| Crystal | Symmetry | System | measured | Method | Remark | Result |
|---|---|---|---|---|---|---|
| ZrGa3 | I4/mmm, No. 139 | on the lattice of TiGa3 | - | DFT-PBEsol | - | density of states within about 0.2 eV of the Fermi energy 0.257 states/eV per atom; average band velocity magnitude at EF 7.524 10⁵ m/s; Drude ħω_p (rms average over x, y and z) 5.304 eV; intraband plasma frequency ωp (E ∥ ab) 5.433 eV; intraband plasma frequency ωp (E ∥ c) 5.037 eV; direction-averaged resistivity scaling figure of merit (ρ0λ) 14.47 10⁻¹⁶ Ω m² |
| rock-salt ScBi | Fm-3m | - | - | DFT-PBE | - | density of states within about 0.2 eV of the Fermi energy 0.196 states/eV per atom; average band velocity magnitude at EF 6.390 10⁵ m/s |
| beryllium (Be) | P6_3/mmc, No. 194 | -2.4% uniaxial strain along [0001] | - | PBE+D3(BJ) | - | density of states within about 0.2 eV of the Fermi energy 0.052 states/eV per atom |
| CsCl-type ScRu | - | - | - | DFT (r2SCAN) | - | density of states within about 0.2 eV of the Fermi energy 0.828 states/eV per atom; average band velocity magnitude at EF 5.728 10⁵ m/s |
| ordered Ta0.5Nb0.5N | P-3m1, No. 164 | - | - | DFT-PBE | - | density of states within about 0.2 eV of the Fermi energy 0.181 states/eV per atom |
| In3N2P | P3m1, No. 156 | - | - | DFT-PBE | - | density of states within about 0.2 eV of the Fermi energy 0.119 states/eV per atom |
| 4H hexagonal elemental silver | - | -1.5% biaxial strain in the (0001) plane | - | DFT (LDA) | - | density of states within about 0.2 eV of the Fermi energy 0.263 states/eV per atom; average band velocity magnitude at EF 14.03 10⁵ m/s; average in-plane stress (tensile positive) -4.349 GPa |
| CsCl-type ruthenium aluminide | - | - | - | DFT (r2SCAN) | - | density of states within about 0.2 eV of the Fermi energy 0.749 states/eV per atom; average band velocity magnitude at EF 5.858 10⁵ m/s |
| fluorite-type AuGa2 | - | at 10 GPa | - | DFT-PBEsol | - | density of states within about 0.2 eV of the Fermi energy 0.270 states/eV per atom; average band velocity magnitude at EF 11.68 10⁵ m/s; Drude ħω_p (rms average over x, y and z) 7.887 eV; direction-averaged resistivity scaling figure of merit (ρ0λ) 10.56 10⁻¹⁶ Ω m² |
| β-LiAl | Fd-3m | -1% uniaxial strain along [110] | - | PBE+D3(BJ) | - | density of states within about 0.2 eV of the Fermi energy 0.169 states/eV per atom; average band velocity magnitude at EF 5.437 10⁵ m/s; total energy per atom referenced to zero strain 0.389 meV per atom; σ_uniaxial (tensile > 0) -0.951 GPa |
| VTaNbC3 | I4mm, No. 107 | - | - | DFT-PBEsol | - | density of states within about 0.2 eV of the Fermi energy 0.413 states/eV per atom; shear modulus (VRH average) 216.7 GPa; E_Hill 530.0 GPa; elastic stiffness constant C11 623.2 GPa; elastic stiffness constant C12 238.3 GPa; elastic stiffness constant C13 125.7 GPa |
| InCu | P4/nmm, No. 129 | - | - | rev-vdW-DF2 | - | density of states within about 0.2 eV of the Fermi energy 0.351 states/eV per atom; average band velocity magnitude at EF 11.23 10⁵ m/s |
| Pt3Ir | P-6m2, No. 187 | on the lattice of Ru3Ir | - | DFT (r2SCAN) | - | density of states within about 0.2 eV of the Fermi energy 1.485 states/eV per atom; average band velocity magnitude at EF 3.418 10⁵ m/s; Drude ħω_p (rms average over x, y and z) 7.315 eV; intraband plasma frequency ωp (E ∥ ab) 7.377 eV; intraband plasma frequency ωp (E ∥ c) 7.188 eV; direction-averaged resistivity scaling figure of merit (ρ0λ) 4.858 10⁻¹⁶ Ω m² |
| SbAl | Pmmn, No. 59 | - | - | DFT-PBEsol | - | density of states within about 0.2 eV of the Fermi energy 0.435 states/eV per atom; average band velocity magnitude at EF 8.840 10⁵ m/s; Drude ħω_p (rms average over x, y and z) 6.954 eV; direction-averaged resistivity scaling figure of merit (ρ0λ) 10.53 10⁻¹⁶ Ω m² |
| D022 niobium trialuminide | - | -1% uniaxial strain along [110] | - | WC | - | density of states within about 0.2 eV of the Fermi energy 0.132 states/eV per atom |
| rock-salt scandium monosulfide | - | +2.25% uniaxial strain along [110] | - | DFT-PBE | - | density of states within about 0.2 eV of the Fermi energy 0.543 states/eV per atom; average band velocity magnitude at EF 6.978 10⁵ m/s; Drude ħω_p (rms average over x, y and z) 6.391 eV; direction-averaged resistivity scaling figure of merit (ρ0λ) 8.950 10⁻¹⁶ Ω m²; total energy per atom referenced to zero strain 3.099 meV per atom; σ_uniaxial (tensile > 0) 2.458 GPa |
| niobium metal (Nb) | - | at 3 GPa | Nb (Im-3m) at ambient pressure: plasma energy 7.91 eV (from infrared Drude fit, optical), product of resistivity and mean free path 3.7 10⁻¹⁶ Ω m² (the empirical constant of Goodman and Kuhn) | WC | - | density of states within about 0.2 eV of the Fermi energy 1.474 states/eV per atom; average band velocity magnitude at EF 5.765 10⁵ m/s; Drude ħω_p (rms average over x, y and z) 9.529 eV; direction-averaged resistivity scaling figure of merit (ρ0λ) 3.799 10⁻¹⁶ Ω m² |
| WNbCSi | Pmm2 | - | - | DFT (r2SCAN) | - | density of states within about 0.2 eV of the Fermi energy 0.430 states/eV per atom; average band velocity magnitude at EF 4.180 10⁵ m/s; Drude ħω_p (rms average over x, y and z) 4.385 eV; direction-averaged resistivity scaling figure of merit (ρ0λ) 14.11 10⁻¹⁶ Ω m² |
| NaCl-type lanthanum monotelluride | - | at 1.5 GPa | - | DFT-PBEsol | - | density of states within about 0.2 eV of the Fermi energy 0.664 states/eV per atom; average band velocity magnitude at EF 6.650 10⁵ m/s; Drude ħω_p (rms average over x, y and z) 5.066 eV; direction-averaged resistivity scaling figure of merit (ρ0λ) 13.55 10⁻¹⁶ Ω m² |
| Ni3Si | Pm-3m | - | - | DFT-PBE | doubtful | density of states within about 0.2 eV of the Fermi energy 0.461 states/eV per atom |
| rock-salt cadmium telluride | Fm-3m, No. 225 | - | - | DFT-PBEsol | - | density of states within about 0.2 eV of the Fermi energy 0.441 states/eV per atom; average band velocity magnitude at EF 6.047 10⁵ m/s; energy difference ΔE with respect to the wurtzite phase 111.2 meV per atom |
| InAg2Sb | P-6m2, No. 187 | - | - | DFT-PBE | - | density of states within about 0.2 eV of the Fermi energy 0.383 states/eV per atom; average band velocity magnitude at EF 8.869 10⁵ m/s |
| hcp zinc | P6_3/mmc, No. 194 | +3.6% uniaxial strain along [11-20], other dimensions held | unstrained Zn (P63/mmc): plasma energy 10 eV | DFT-PBEsol | - | density of states within about 0.2 eV of the Fermi energy 0.243 states/eV per atom; average band velocity magnitude at EF 12.72 10⁵ m/s; Drude ħω_p (rms average over x, y and z) 9.359 eV; direction-averaged resistivity scaling figure of merit (ρ0λ) 8.291 10⁻¹⁶ Ω m² |
| V3MoAl2N2 | P3m1 | - | - | DFT-PBE | - | density of states within about 0.2 eV of the Fermi energy 0.710 states/eV per atom |